Simulation summary

r²SCAN gives cubic Mg₂Si (remark: without LO-TO splitting) an ω_max(Γ) of 284 1/cm. Measurements on it find a highest zone-centre phonon of 266.9 cm⁻¹ (300 K, infrared-active TO mode).
rVV10 predicts that Hf₂ZrSe₄Te₂ [No. 156] (remark: without LO-TO splitting) has an ω_max(Γ) of 234 1/cm.
r2SCAN+D3(BJ) predicts that Cl [No. 14] (remark: without LO-TO splitting) has an ω_max(Γ) of 494 1/cm. Experiment gives Cl (Cmce) a highest zone-centre phonon of 539 cm⁻¹ (Raman spectroscopy).
r²SCAN predicts that GeSe2 [I-42d] (remark: without LO-TO splitting) has an ω_max(Γ) of 294 1/cm.
r²SCAN gives MgCdTe₂ [No. 115] (at 1 GPa) (remark: without LO-TO splitting) an ω_max(Γ) of 264 1/cm.
HSE06 gives CaYIr₄ [No. 216] (remark: without LO-TO splitting) an ω_max(Γ) of 231 1/cm.
PET-OMAD-S (machine-learned potential) gives Sc4AlGa3 [Cm] (at 20 GPa) (remark: without LO-TO splitting) an ω_max(Γ) of 428 1/cm.
Stillinger-Weber (force field) gives HgZn4SeTe4 [Cm] (remark: without LO-TO splitting) an ω_max(Γ) of 304 1/cm.
HSE06 gives BiNbO4 [C2/c] (+2% biaxial strain in the (001) plane) (remark: without LO-TO splitting) an ω_max(Γ) of 800 1/cm. In the lab, unstrained BiNbO4 (Pnna) shows a highest zone-centre phonon of 894 cm⁻¹ (powder, Raman scattering at room temperature).
LDA gives SiGe [No. 156] (remark: without LO-TO splitting) an ω_max(Γ) of 411 1/cm. When Si0.5Ge0.5 (diamond-type random alloy, Fd-3m) is measured, the highest zone-centre phonon is 490 cm⁻¹ (film, 300 K, Raman scattering).
GGA-PBEsol predicts that Sr₃Al₂As₄ [No. 15] (+0.75% biaxial strain in the (100) plane) (remark: without LO-TO splitting) has an ω_max(Γ) of 340 1/cm.
GGA-PBEsol gives HgCd₄SSe₄ [No. 160] (remark: without LO-TO splitting) an ω_max(Γ) of 271 1/cm.
r²SCAN gives TiCoPtGa [I-4m2] (at 2 GPa) (remark: without LO-TO splitting) an ω_max(Γ) of 293 1/cm.
PET-MAD-S 1.6 (machine-learned potential) predicts that LaIrAs₂ [No. 166] (remark: without LO-TO splitting) has an ω_max(Γ) of 195 1/cm.
GFN1-xTB (tight binding) gives Ge₃C [No. 12] (remark: without LO-TO splitting) an ω_max(Γ) of 518 1/cm.
PET-OMat-S (machine-learned potential) gives Ti₂FeB₆ [No. 166] (remark: without LO-TO splitting) an ω_max(Γ) of 922 1/cm.
PET-MAD-S 1.6 (machine-learned potential) predicts that Y₄HfZrN₆ [No. 12] (-1.2% biaxial strain in the (001) plane) (remark: without LO-TO splitting) has an ω_max(Γ) of 566 1/cm.
PET-OMAD-S (machine-learned potential) gives Sn₂CSi₅ [No. 35] (remark: without LO-TO splitting) an ω_max(Γ) of 582 1/cm.
HSE06 gives RuB₂ [No. 59] (remark: without LO-TO splitting) an ω_max(Γ) of 855 1/cm.
r2SCAN+D3(BJ) predicts that Mo2S2SeTe [Cm] (remark: without LO-TO splitting) has an ω_max(Γ) of 432 1/cm.
PET-MAD-S 1.6 (machine-learned potential) predicts that LaSnSbO₆ [No. 149] (remark: without LO-TO splitting) has an ω_max(Γ) of 658 1/cm.
BEEF-vdW gives Cd₃ZnS₃Te [No. 156] (+3% biaxial strain in the (0001) plane, other dimensions held) (remark: without LO-TO splitting) an ω_max(Γ) of 285 1/cm.
r²SCAN gives Cu₂SnS₃ [No. 9] (+1% uniaxial strain along [001], other dimensions held) (remark: without LO-TO splitting) an ω_max(Γ) of 351 1/cm.
GGA-PBEsol predicts that alpha-Hg₃S₂Cl₂ (remark: without LO-TO splitting) has an ω_max(Γ) of 313 1/cm.
r²SCAN predicts that Ga₃AlN₂P₂ [No. 8] (+0.75% uniaxial strain along [010]) (remark: without LO-TO splitting) has an ω_max(Γ) of 572 1/cm.
r²SCAN predicts that wurtzite-kesterite Ag₂ZnSnS₄ (+1.5% biaxial strain in the (001) plane, other dimensions held) (remark: without LO-TO splitting) has an ω_max(Γ) of 341 1/cm.
GGA-PBEsol gives Hf₂Pb₂CGe₃ [No. 25] (remark: without LO-TO splitting) an ω_max(Γ) of 595 1/cm.
MACE-MPA-0+D3(BJ) (machine-learned potential) gives bismuthinite (Bi2S3) [Pnma] (+1.5% biaxial strain in the (100) plane, other dimensions held) (remark: without LO-TO splitting) an ω_max(Γ) of 295 1/cm.
r²SCAN gives ScMo₅ [No. 12] (-1.5% biaxial strain in the (001) plane) (remark: without LO-TO splitting) an ω_max(Γ) of 303 1/cm.
r2SCAN+D3(BJ) predicts that SiBr4 [I-42m] (at 1 GPa) (remark: without LO-TO splitting) has an ω_max(Γ) of 475 1/cm.
r²SCAN gives K₃Zn₂F₇ [No. 139] (+2.4% biaxial strain in the (100) plane) (remark: without LO-TO splitting) an ω_max(Γ) of 459 1/cm.
r²SCAN predicts that CaCdSe₂ [No. 166] (remark: without LO-TO splitting) has an ω_max(Γ) of 209 1/cm.